Crystal, Space group, System, Theory, Remark, Result, experiment
Cs2NiBrCl5, I4mm, -1.2% biaxial strain in the (001) plane, HSE, -, volume 31.4 Å³ per atom, -
CoPtNi2Si5, Imm2, -, r²SCAN, -, density of states within about 0.2 eV of the Fermi level 0.368 states/eV per atom, -
Al₄Ga₂N₃P₃, Cm, +1% biaxial strain in the (100) plane, HSE, -, longest distance from Al to its first shell of neighbours 2.017 Å; strain normal to the (100) plane -0.672 %, -
Mo₁₀B₄AsP, I422, +2% uniaxial strain along [100], PET-OMAD-S (machine-learned potential), -, volume 12.5 Å³ per atom, -
AlAg₄Sc₅, P4/mmm, -, PET-OMat-S (machine-learned potential), -, elastic constant C44 47.97 GPa; Poisson's ratio (Hill average) 0.347; longitudinal speed of sound in a polycrystal 4.475 km/s; transverse speed of sound in a polycrystal 2.166 km/s; elastic Debye temperature 266.3 K, -
C₁₄H₂₄N₂NiO₁₅P₄, C2/c, at 4 GPa, r2SCAN+rVV10, without LO-TO splitting, highest zone-center phonon 3488 cm⁻¹, -
PbPd₅Ge, P4/mmm, -, MACE-MPA-0 (machine-learned potential), -, formation energy -0.38 eV per atom, -
VPSe, Immm, +1.5% biaxial strain in the (001) plane, GGA-PBEsol, -, "density of states within about 0.2 eV of the Fermi level 0.817 states/eV per atom; spin polarisation near the Fermi level 17.23 %; largest spin moment on one atom 0.314 μB; energy relative to the unstrained cell 5.567 meV/atom; mean in-plane stress, positive in tension 3.881 GPa", -
URb₂Br₆, Fm3̄m, +3% biaxial strain in the (001) plane, v2-sregTM, -, magnetic moment 0.22 μB per atom, -
Mn₄PbSe₂Te₃, I4̄m2, -, GGA-PBEsol, -, magnetic moment 1.94 μB per atom, -
CoGeO₃, Cmcm, -, r²SCAN, not the ground state, largest spin moment on one atom 2.673 μB, "CoGeO3 (C2/c): ordered moment 4.39 μB (single crystal, for Co, 3 K, single-crystal neutron diffraction)"
Ni₇PdPtCo₃, Pmmm, -, EAM (force field), -, volume 11.6 Å³ per atom, -